DFT results

PET-OMat-S (machine-learned potential) gives VMo2HfO8 in P-4m2 (remark: doubtful: it relaxed to a cell whose proportions differ from the given one's by over 8%; without LO-TO splitting) a highest zone-center phonon of 625 cm-1.

rSCAN gives wurtzite cadmium telluride a volume of 35.4 Å³/atom. As measured, CdTe (F-43m) has a volume of 34.01 Å³/atom (diffraction).

r2SCAN+SOC predicts that InF3 (indium fluoride) in Pm-3m (at the lattice parameters of ScF3) has a shear modulus (Hill average) of 37.83 GPa, a Young's modulus (Hill average) of 103.9 GPa, an elastic constant C11 of 325.5 GPa, an elastic constant C12 of 41.67 GPa, an elastic constant C44 of 8.59 GPa and a Poisson's ratio (Hill average) of 0.373.

DFT (r2SCAN) predicts that ZnMg in P-6m2 ((0001)-plane biaxial strain: -0.75%) (remark: without LO-TO splitting) has a highest zone-center phonon of 264 cm-1.

DFT (LDA) gives MoWHfC2 in R3m a density of states within about 0.2 eV of the Fermi level of 0.689 states/eV per atom.

DFT-PBEsol gives Mg3CdS4 in P3m1 a formation energy of -1.23 eV/atom.

SevenNet-l3i5 (machine-learned potential) predicts that Ni2CoMn in F-43m has an elastic constant C11 of 177.9 GPa, an elastic constant C12 of 189.2 GPa and an elastic constant C44 of 144.8 GPa.

SevenNet-0 (machine-learned potential) gives ZnMgNF in P-6m2 (-3% biaxial strain in (0001), no Poisson relaxation) an energy relative to the unstrained cell of 23.11 meV/atom and a mean in-plane stress, positive in tension of -10.69 GPa.

DFT-PBEsol predicts that WSiC2 in P3m1 has a lattice constant a of 3.091 Å, a lattice constant c of 22.16 Å, a density of 8.546 g/cm³ and a mean distance to the nearest neighbour of 1.931 Å.

WC gives FeB in Pnma (+2.4% uniaxial strain along [010], other dimensions held) a density of states within about 0.2 eV of the Fermi level of 0.811 states/eV per atom, a spin polarisation near the Fermi level of -77.60 % and a largest spin moment on one atom of 1.177 μB. Measurements on unstrained FeB (Pnma) find an ordered moment of 1.1 μB (for Fe, 4 K, magnetisation).

PBE+D3(BJ) gives ReSnS2Se2 in P3m1 ((0001)-plane biaxial strain: -1%) a density of states within about 0.4 eV of the Fermi level of 0.503 states/eV per atom, an energy relative to the unstrained cell of 3.158 meV/atom and a mean in-plane stress, positive in tension of -1.867 GPa.

PBE+U gives spinel cobalt chromite in Fd-3m ((001)-plane biaxial strain: -2.4%) a largest spin moment on one atom of 2.951 μB.

PBE+U gives Na4CuMnF8 in P4/mmm a lattice constant a of 4.122 Å and a lattice constant c of 11.83 Å.

DFT (r2SCAN) predicts that a two-dimensional crystal of Pd2SeTe (at the lattice parameters of Ni2SeTe) (remark: doubtful) has a work function of 5.23 eV.

Stillinger-Weber (force field) predicts that Zn6S5Se in P-4m2 has a bulk modulus of 80 GPa.

MACE-MPA-0 (machine-learned potential) predicts that HgZn6O7 in C2/m has a volume of 11.3 Å³/atom.